| Formula | Symmetry | Theory | Result | expt. |
|---|---|---|---|---|
| tetragonal LaAg$_2$Si$_2$ | I4/mmm | PBEsol | shear modulus G 62 GPa; modulus of elasticity 155 GPa | - |
| hexagonal zinc telluride | P6$_3$mc | r2SCAN+rVV10 | relative energy of the rock-salt structure 294 meV per atom | - |
| cubic ThRu$_2$(311) surface | Fd-3m | r2SCAN | surface formation energy 1.80 J m⁻² | - |
| α-aluminium trifluoride | R-3c | AFQMC on the volume (against r2SCAN) | AFQMC volume correction 3.5 % | - |
| TiNiSi-type MnCoSi | - | r2SCAN | shear modulus G 93 GPa; modulus of elasticity 236 GPa | - |
| PbMg2Cl6 | P-31m | HSE06 | computed minimum direct band gap 5.27 eV; bandgap calculated with spin–orbit coupling (SOC) 4.21 eV | - |
| tetragonal K$_2$Fe$_5$Se$_5$ | I4/m | PBEsol+DMFT at 600 K with a fixed double counting | share of the density of states projected onto magnetic ions at the poorer gap edge in dynamical mean-field theory (0 if there is no gap or a wide band sets it) 0.00 %; average long-lived magnetic moment of the Fe atoms from DMFT 2.80 μ_B | - |
| monoclinic Li$_2$MnF$_5$ | C2/c | derived from the RPA on the spins' coupling (on r2SCAN+U's orbitals) | energy gain of the best antiparallel spin arrangement over parallel alignment in the random phase approximation 6.7 meV per magnetic atom | - |
| monoclinic LiNi$_3$O$_4$ | C2/m | r2SCAN+U | maximum on-site magnetic moment 1.66 μ_B; saturation magnetic polarisation J$_s$ 0.17 T; lowest energy among non-FM spin configurations, referenced to FM -48 meV per magnetic atom | - |
| Ta3GaC2 | P63/mmc | r2SCAN | ΔH$_f$ -0.64 eV atom⁻¹ | - |
| hexagonal NbFeB | P-62m | r2SCAN | density 7.95 g/cm^3; energy above the lowest-energy combination of other phases 60 meV per atom; energy of cohesion 6.25 eV atom⁻¹; N(E$_F$) 0.40 per eV per atom | - |
| triclinic LiMoS$_2$(101) surface | P-1 | r2SCAN+rVV10 | surface formation energy 0.72 J m⁻² | - |
| tetragonal tribarium silicate | I4/mcm | HSE06 | computed band-gap energy 5.01 eV | - |
| monoclinic KNa$_3$WO$_5$ | C2/m | the RPA on the volume (on PBEsol's orbitals) | volume in the random-phase approximation 14.67 Å3/atom | volume 15.13 Å³/atom (diffraction) |
| trirutile Ta$_2$VO$_6$ | - | r2SCAN | shear modulus G 95 GPa; modulus of elasticity 247 GPa | - |
| orthorhombic TiTa$_2$B$_4$ | Immm | r2SCAN | shear modulus G 238 GPa; modulus of elasticity 560 GPa | - |